BLYP gives orthorhombic Ni$_3$Sn [#59] a cell volume per atom of 13.8 A^3/atom. Experiment gives Ni3Sn (Fm-3m) a volume of 13.37 Å³/atom (diffraction).

PET-OMat-S (machine-learned potential) predicts that monoclinic GeSi$_6$C [#6] ((010) biaxial strain, ε = +1%) has a cell volume per atom of 18.2 A^3/atom.

PBEsol gives trigonal GaAlInN$_3$ [#156] a m$_e$* of 0.28 m_e.

PET-MAD-S 1.6 (machine-learned potential) predicts that Al2NP [R3m] (-0.75% biaxial strain in the (0001) plane) has a cell volume per atom of 14.7 A^3/atom.